DFT results

Task: estimate the r²SCAN result for CdLaMg$_2$P$_3$ in P6$_3$/mmc, No. 194 (at the lattice parameters of Mg$_2$LaZnP$_3$).
Answer: minimum optical phonon frequency ω$_{min}$ at the Γ point (imaginary modes negative) -39.39 1/cm

Task: estimate the SevenNet-0 (machine-learned potential) result for NbW$_2$B$_2$ in P4/mbm, No. 127.
Answer: atomic volume 12.1 Å3/atom

Q: What does r²SCAN give for CsH2N in P1?
A: The static dielectric constant κ is 7.8.

Q: What does RPA@PBEsol give for Zn$_2$NiCo in P4/mmm, No. 123 (remark: doubtful: it includes the strain energy of another functional's geometry)?
A: The formation enthalpy is -0.08 eV per atom.

Task: estimate the DFT-LDA result for AlNiFeTi in F$\bar{4}$3m, No. 216 ((001) biaxial strain, ε = +3%).
Answer: electronic density of states near the Fermi level (within about 0.2 eV) 0.717 states/eV per atom, Fermi velocity averaged over the Fermi surface 2.976 10⁵ m/s, largest single-site spin moment (m$_{max}$) 0.000 μ_B, ΔE vs. the undeformed cell 13.71 meV per atom and average in-plane stress (tensile positive) 7.229 GPa

Q: What does PET-OMAD-S (machine-learned potential) give for ZnBe$_3$SeTe$_3$ in Pm, No. 6 (remark: without LO-TO splitting)?
A: The highest-frequency Γ mode without LO–TO splitting is 523 1/cm.

Q: What does r2SCAN+rVV10 give for Sc$_2$InYTe$_2$ in P4mm, No. 99?
A: The electronic density of states near the Fermi level (within about 0.4 eV) is 0.824 states/eV per atom.

Task: estimate the SOGGA11 result for IrCsTe$_2$ in P6$_3$/mmc, No. 194.
Answer: electron effective mass 0.27 m_0

Q: What does GGA-PBEsol give for SnZn$_2$AuLa in I4mm, No. 107 (at the lattice parameters of SrAuZn$_2$Sn)?
A: The electronic density of states near the Fermi level (within about 0.2 eV) is 0.422 states/eV per atom, the direction-averaged Drude plasma frequency is 4.779 eV, the intraband plasma energy for polarisation parallel to the basal plane is 4.737 eV, the ω$_p$ ∥ c is 4.861 eV, the product of resistivity and electron mean free path, averaged over directions is 15.44 10⁻¹⁶ Ω m² and the basal-plane ρλ is 15.18 10⁻¹⁶ Ω m².

Task: estimate the DFT-LDA result for Ga$_4$Ni$_3$CoGe$_4$ in I$\bar{4}$2m, No. 121.
Answer: electronic density of states near the Fermi level (within about 0.4 eV) 0.500 states/eV per atom

Q: What does HSE give for TaSrO$_2$ in C2/m, No. 12 (remark: doubtful: a missing or small moment may come from starting with too little spin, or none)?
A: The calculated energy band gap is 0.00 eV.

Q: What does PET-OMAD-S (machine-learned potential) give for ordered GaAs$_{0.8}$Sb$_{0.2}$ in R3m, No. 160 (P = 3 GPa) (remark: without LO-TO splitting)?
A: The highest-frequency Γ mode without LO–TO splitting is 273 1/cm.

Q: What does HSE12 give for SrBi2HfO6 in R3 (at 9 GPa)?
A: The calculated energy band gap is 4.51 eV.

Task: estimate the CHGNet 0.3.0 (machine-learned potential) result for IrN2 in P21/c (+2.4% biaxial strain in the (010) plane) (remark: doubtful).
Answer: ΔE vs. the undeformed cell 16.13 meV per atom and average in-plane stress (tensile positive) 10.37 GPa

Q: What does r²SCAN give for CoHf$_2$ in I4/mcm, No. 140?
A: The formation enthalpy is -0.21 eV per atom.

Task: estimate the HSE06+BSE result for CH4 in C2/c.
Answer: ground-state direct-exciton binding energy 1.860 eV, first bright exciton energy E$_X$ 7.502 eV and real part of the complex refractive index at 589 nm with excitonic effects 1.499

Q: What does vdW-DF3-opt1 give for In$_3$Sc$_2$La in P4/mmm, No. 123?
A: The bulk elastic modulus is 66 GPa.

Task: estimate the GGA-PBEsol result for BiPtEr in F$\bar{4}$3m, No. 216.
Answer: electronic density of states near the Fermi level (within about 0.2 eV) 2.764 states/eV per atom, Fermi velocity averaged over the Fermi surface 0.713 10⁵ m/s, spin polarisation near the Fermi level -90.45 % and largest single-site spin moment (m$_{max}$) 2.603 μ_B

Q: What does SOGGA give for Mg3BN3 in P63/mmc (at 8 GPa)?
A: The atomic volume is 11.6 Å3/atom.
When Mg3BN3 (P63/mmc) at ambient pressure is measured, the volume is 12.46 Å³/atom (diffraction).

Task: estimate the MS-B86bl result for NbYO$_4$ in P2/c, No. 13.
Answer: direction-averaged hole mass m$_h$ (harmonic mean) 1.778 m_0

Task: estimate the LAK result for Pt$_4$Hf in I4/m, No. 87.
Answer: electronic density of states near the Fermi level (within about 0.2 eV) 0.892 states/eV per atom

Task: estimate the MACE-MPA-0 (machine-learned potential) result for HfNi2Si2 in I4/mmm.
Answer: atomic volume 13.6 Å3/atom

Q: What does MACE-MPA-0 (machine-learned potential) give for ordered Eu$_5$Mg$_{0.5}$Cd$_{0.5}$ in I4/mmm, No. 139?
A: The second-order elastic constant C$_{44}$ is 19.04 GPa, the Hill-averaged Poisson ratio is 0.182, the longitudinal acoustic velocity (polycrystalline average) is 2.310 km/s, the speed of sound (shear waves, polycrystal) is 1.440 km/s and the elastic Debye temperature θ$_D$ is 138.8 K.

Task: estimate the r²SCAN result for Ag$_2$InAu in P4mm, No. 99.
Answer: formation enthalpy -0.07 eV per atom

Task: estimate the GGA-PBEsol result for CsRb2SbF6 in R3.
Answer: relative permittivity ε$_r$ (electronic contribution, averaged over directions) 2.377, n$_{avg}$ (long-wavelength limit, mean over directions) 1.542 and linear birefringence (e-ray index minus o-ray index) -0.026

Task: estimate the BLYP result for Ta$_2$BaO$_6$ in P$\bar{3}$1m, No. 162.
Answer: direction-averaged hole mass m$_h$ (harmonic mean) 1.136 m_0, arithmetic mean of the Voigt and Reuss shear moduli 37.76 GPa, Hill Young's modulus E$_H$ 99.88 GPa, second-order elastic constant C$_{11}$ 213.3 GPa and second-order elastic constant C$_{12}$ 111.2 GPa

Task: estimate the r²SCAN result for ZnPbCdMgSe$_4$ in I$\bar{4}$, No. 82 (+2% uniaxial strain parallel to [110]).
Answer: calculated energy band gap 1.55 eV

Task: estimate the HSEsol result for LiZrSe2 in P-3m1.
Answer: minimum optical phonon frequency ω$_{min}$ at the Γ point (imaginary modes negative) 149.9 1/cm

Task: estimate the HSE result for Bi$_2$SnZn in I$\bar{4}$2d, No. 122 (-0.75% uniaxial strain parallel to [001]).
Answer: atomic volume 34.7 Å3/atom

Q: What does r2SCAN+D3(BJ) give for MgSe in P4$_2$/mnm, No. 136 ((100) biaxial strain, ε = -0.8%)?
A: The atomic volume is 26.9 Å3/atom.

Q: What does r2SCAN+D3(BJ)-ATM give for YSbV$_2$O$_8$ in I$\bar{4}$m2, No. 119?
A: The electron effective mass is 1.54 m_0.

Q: What does r²SCAN give for TaIrSi2 in Pmc21?
A: The ρ is 12.29 g/cm^3, the ⟨d$_{NN}$⟩ is 2.408 angstrom, the lattice parameter a is 3.988 angstrom, the lattice constant b is 4.636 angstrom, the lattice constant c is 6.276 angstrom and the avg. NN distance at the Ta site (7 neighbors) is 2.608 angstrom.